DFT results

## MgAl<sub>2</sub>CGe [P3m1], external pressure of 3 GPa
LDA results
cell volume per atom: 14 Å^3/atom

## TiNbAl2 [P3m1]
PET-MAD-S 1.6 (machine-learned potential) results
cell volume per atom: 17 Å^3/atom

## Cd4S3Te [P3m1], -3.6% biaxial strain in the (0001) plane
Stillinger-Weber (force field) results
cell volume per atom: 26 Å^3/atom

## LaB<sub>2</sub> [P6/mmm], (11-20) in-plane biaxial strain of -1.5%
PBEsol results
cell volume per atom: 13 Å^3/atom

## Pb<sub>3</sub>Si<sub>5</sub> [Pmm2], uniaxial [100] strain of -1%
MACE-MPA-0 (machine-learned potential) results
remark: doubtful: it relaxed to a cell whose proportions differ from the given one's by over 8%
cell volume per atom: 27 Å^3/atom

## ordered Ga<sub>0.5</sub>Al<sub>0.5</sub>As<sub>0.5</sub>Sb<sub>0.5</sub> [R3m], (0001) in-plane biaxial strain of +1%
PET-OMat-S (machine-learned potential) results
cell volume per atom: 27 Å^3/atom

## Tb<sub>5</sub>Mn<sub>15</sub>B<sub>4</sub> [P4/mmm]
PBE results
cell volume per atom: 15 Å^3/atom

## zinc telluride (ZnTe), (001) in-plane biaxial strain of +2.4%
PBEsol results
cell volume per atom: 28 Å^3/atom
observed: unstrained ZnTe (F-43m): volume = 28.08 Å³/atom (diffraction)

## KScHf2O6 [Amm2]
r2SCAN results
cell volume per atom: 14 Å^3/atom

## La2RuCoO6 [Fm-3m]
LDA results
cell volume per atom: 11 Å^3/atom

## ordered AlAs<sub>0.75</sub>Sb<sub>0.25</sub> [Pmm2]
LDA results
cell volume per atom: 24 Å^3/atom

## IrPt3Si4 [Pm]
PET-OMat-S (machine-learned potential) results
cell volume per atom: 15 Å^3/atom

## PbPdHfO<sub>4</sub> [I4mm]
rVV10 results
cell volume per atom: 14 Å^3/atom

## La<sub>2</sub>RuAlO<sub>6</sub> [I4/m]
MACE-MPA-0 (machine-learned potential) results
cell volume per atom: 12 Å^3/atom

## ordered W<sub>0.75</sub>Mo<sub>0.25</sub>O<sub>3</sub> [P4mm], (001) in-plane biaxial strain of +0.8%
PET-OMat-S (machine-learned potential) results
cell volume per atom: 14 Å^3/atom

## delta-niobium mononitride
PET-OMAD-S (machine-learned potential) results
cell volume per atom: 10 Å^3/atom
observed: volume = 10.52 Å³/atom (diffraction)

## L10 VIr [P4/mmm], -0.75% biaxial strain in the (001) plane
PBE results
cell volume per atom: 14 Å^3/atom
observed: unstrained VIr (P4/mmm): volume = 14.00 Å³/atom (diffraction)

## ordered Sn<sub>0.5</sub>Ge<sub>0.25</sub>Si<sub>0.25</sub> [R3m], external pressure of 1 GPa
r2SCAN results
cell volume per atom: 28 Å^3/atom

## Si<sub>2</sub>CGe [R3m], (0001) in-plane biaxial strain of +0.5%
GFN1-xTB (tight binding) results
cell volume per atom: 17 Å^3/atom

## delta-CsPbI3 [Pnma]
WC results
cell volume per atom: 44 Å^3/atom
observed: volume = 44.39 Å³/atom (293 K, diffraction)

## fcc La [Fm-3m]
r2SCAN results
cell volume per atom: 37 Å^3/atom
observed: volume = 37.13 Å³/atom (diffraction)

## TiMoCN [P3m1]
PBE results
cell volume per atom: 10 Å^3/atom

## Ba<sub>3</sub>Ti<sub>2</sub>SnO<sub>9</sub> [P4/mmm], external pressure of 4 GPa
rigid-ion Morse (force field) results
cell volume per atom: 13 Å^3/atom

## NbNiSi [F-43m]
AM05 results
cell volume per atom: 15 Å^3/atom

## cubic lead hafnate [Pm-3m], initial space group: Pm-3m
vdW-DF-cx results
cell volume per atom: 14 Å^3/atom
observed: PbHfO3 (Pbam): volume = 13.97 Å³/atom (diffraction)

## Cu2TlSe2 [I4/mmm]
r2SCAN results
cell volume per atom: 21 Å^3/atom

## 3C-SiC [F-43m]
MS2 results
cell volume per atom: 10 Å^3/atom
observed: volume = 10.35 Å³/atom (diffraction)

## ordered Cd<sub>0.5</sub>Hg<sub>0.5</sub>Te [R3m], uniaxial [0001] strain of +4.5%
PET-OMat-S (machine-learned potential) results
cell volume per atom: 38 Å^3/atom

## ordered Ga<sub>0.75</sub>Al<sub>0.25</sub>P [R3m], external pressure of 1.5 GPa
PBE results
cell volume per atom: 20 Å^3/atom

## InB<sub>5</sub>N<sub>6</sub> [P-6m2]
PBE+D3(BJ) results
cell volume per atom: 11 Å^3/atom

## ZrSnS4 [P3m1]
MACE-MPA-0+D3(BJ) (machine-learned potential) results
cell volume per atom: 22 Å^3/atom

## ordered Sn<sub>0.5</sub>Si<sub>0.5</sub>O<sub>2</sub> [F-43m]
PBE results
cell volume per atom: 23 Å^3/atom